| compound | symmetry | system | measured | functional | remark | incompressibility [GPa] |
|---|---|---|---|---|---|---|
| CsLaSe$_2$ | R-3m | - | - | DFT-r2SCAN | - | 34 |
| Nb3Mn | P4/nmm | - | - | PET-OMat-S (machine-learned potential) | not the ground state | 168 |
| Se$_4$SnW | P2/m | - | - | r²SCAN+rVV10 | - | 38 |
| Al$_5$Co$_2$Cu$_2$Ir | C2/m | - | - | MACE-MPA-0 (machine-learned potential) | - | 140 |
| AlCr$_5$ | C2/m | - | - | DFT-PBEsol | - | 239 |
| Ca$_2$O$_4$Si | I4/mmm | at 16 GPa | Ca2O4Si (P21/c) at ambient pressure: bulk modulus 103 GPa (powder) | vdW-DF3-opt2 | - | 236 |
| Au$_2$InSb | P4/mmm | - | - | DFT-PBEsol | - | 89 |
| HfPt$_2$Y | P4/mmm | - | - | PET-OMAD-S (machine-learned potential) | - | 134 |
| Hf10PdPt | C2/m | - | - | DFT-r2SCAN | - | 117 |
| Cd$_6$Cu | R-3 | - | - | DFT-HSE06 | - | 49 |
| CuPd$_2$Pt | P4/mmm | - | - | PET-MAD-S 1.6 (machine-learned potential) | - | 189 |
| S$_6$Se$_4$Sn$_3$Ti$_2$ | P3m1 | - | - | PET-OMat-S+D3(BJ) (machine-learned potential) | - | 38 |
| Au$_3$V | Pm-3m | on the lattice of VRh3 | - | vdW-DF-C09 | - | 471 |
| AlCu$_2$Nb | Fm-3m | - | - | SOGGA | - | 170 |
| Au7Al | Fm-3m | - | - | PET-OMat-S (machine-learned potential) | - | 137 |
| Ag$_3$C$_4$LiN$_4$S$_4$ | P1 | - | - | PET-OMAD-S (machine-learned potential) | - | 22 |